{"compound": "body-centered cubic gold", "measured": "Au (Fm-3m): volume 16.88 Å³/atom (293 K, diffraction)", "method": "OFR2", "mean atomic volume [Å3/atom]": 17.2}
{"compound": "AcCuOTe", "space_group": "P4/nmm, no. 129", "system": "+2% isotropic strain within the (001) plane", "method": "r²SCAN+D4", "ε(0)": 18.0}
{"compound": "HfZr2Co3Zn3In3", "space_group": "Imm2", "method": "DFT (r2SCAN)", "D_calc [g/cm^3]": 9.299, "average nearest-neighbor distance [Å]": 2.736, "lattice parameter a [Å]": 4.494, "lattice constant b [Å]": 13.48, "c-axis lattice parameter [Å]": 6.356, "average distance from Zr to its 8 nearest neighbors [Å]": 2.764}
{"compound": "Mg2ZnN2", "space_group": "I4/mmm, no. 139", "system": "under 12 GPa pressure", "method": "LC-ωPBE", "theoretical Eg^dir [eV]": 6.149}